| crystal | space group | case | method | remark | result | measured |
|---|---|---|---|---|---|---|
| 9R-BaRuO3 | R-3m | - | r2SCAN meta-GGA | the magnetic order is undecided | total magnetic moment per atom 0.13 Bohr magnetons per atom | BaRuO3 (3C cubic perovskite, Pm-3m): saturation moment per atom = 0.16 μB |
| NdCoC2 | Cc, monoclinic | - | r2SCAN meta-GGA | 4f moments left out; the magnetic order is undecided | total magnetic moment per atom 0.00 Bohr magnetons per atom | - |
| Cu2C3Se3 | P-1, triclinic | (110) facet | the study of adsorption in HSE06 (starting from r2SCAN's structures) | - | HSE06 adsorption energy of H 0.006 eV; CO adsorption energy (HSE06) -0.66 eV; ΔE_ads(H) − ΔE_ads(CO) (HSE06) 0.66 eV | - |
| Zr2NiGa3 | Cm, monoclinic | - | r2SCAN meta-GGA | - | volume 16.6 Å³/atom | - |
| Ti3Ni2 | Pmmm, orthorhombic | (012) facet, no spin | r2SCAN meta-GGA | - | surface energy per unit area 1.99 J/m^2 | - |
| ordered Mg0.2Zn0.8Te | I-4, tetragonal | - | the study of doping limits (r2SCAN+rVV10, against HSE06's band edges) | - | n-type pinning energy below the CBM 0.54 eV; VBM-referenced Fermi energy at the hole-doping limit -0.28 eV | - |
| LaGeSb | Cmcm, orthorhombic | - | r2SCAN+rVV10 | - | B0 69 GPa | - |
| Lu5Pd2Bi | I4/mcm, tetragonal | - | r2SCAN+rVV10 | - | ρ 11.26 g/cm^3; E_hull (compound itself excluded from the hull) -7 meV atom⁻¹; crystal binding energy relative to isolated atoms 5.03 eV per atom; DOS at EF 0.49 per eV per atom | - |
| La2GdO3 | P-3m1, trigonal | (10-11) facet | r2SCAN meta-GGA | - | surface energy per unit area 1.01 J/m^2 | - |
| SnO | Pmn21 | Mg on Sn's site | the study of a defect (r2SCAN+rVV10, against HSE06's band edges) | - | mid-gap defect formation energy in the most favourable chemical-potential limit 1.30 eV | - |
| Y6Ag5Tl | Cmmm, orthorhombic | (021) facet | r2SCAN meta-GGA | - | surface energy per unit area 1.14 J/m^2 | - |
| BaCu2Se2 | Pnma | - | HSE06 hybrid DFT | - | calculated Eg (direct) 1.73 eV | band gap = 1.8 eV (powder, 295 K, diffuse reflectance) |
| Mg2CrN3 | Cmc21 | - | r2SCAN+rVV10 | - | volume 11.4 Å³/atom | - |
| Ca8HfTi7O24 | I4/m, tetragonal | (110) facet | r2SCAN meta-GGA | - | surface energy per unit area 1.16 J/m^2 | - |
| ordered Sn0.125Si0.875 | P-43m, cubic | - | r2SCAN meta-GGA | - | ρ 3.01 g/cm^3; E_hull (compound itself excluded from the hull) 80 meV atom⁻¹; crystal binding energy relative to isolated atoms 4.41 eV per atom | - |
| Ti7Sn16SiO32 | I222, orthorhombic | - | r2SCANh | - | volume 15.1 Å³/atom | - |
| Ba3Y4O9 | R-3, rhombohedral | - | HSE06 hybrid DFT | - | calculated bandgap energy 5.06 eV | Ba3Y4O9 (R3): band gap = 5.59 eV (powder, diffuse reflectance) |
| CsGaS2-mC16 | C2/c, monoclinic | - | the study of doping limits (r2SCAN, against HSE06's band edges) | - | VBM-referenced Fermi energy at the hole-doping limit 0.12 eV | - |
| chalcopyrite CuAlSe2 | I-42d, tetragonal | - | derived from HSE06, and from the study of doping limits (r2SCAN+rVV10, against HSE06's band edges) | - | doping-limit window width 1.42 eV | - |
| Ge2Te3 | R-3m | - | r2SCAN+D4 | - | calculated bandgap energy 0.00 eV | - |
| tetragonal CaTiO3 | I4/mcm, tetragonal | (100) facet | r2SCAN meta-GGA | - | ionisation energy 6.55 eV | - |
| Gd3Ga5O12 | Ia-3d | interstitial Zn | r2SCAN meta-GGA | - | voltage on addition of one Zn atom -2.38 V; relaxation volume Ω_rel of an interstitial zinc atom 23.9 Å³; change in total magnetic moment of the cell on adding one Zn atom 0.00 Bohr magnetons | - |
| Sr16Nb7VO24N8 | Amm2, orthorhombic | - | r2SCAN meta-GGA | - | calculated bandgap energy 0.94 eV | - |
| Li2CaSnO4 | I-42m, tetragonal | - | HSE06 hybrid DFT | - | calculated bandgap energy 4.54 eV | - |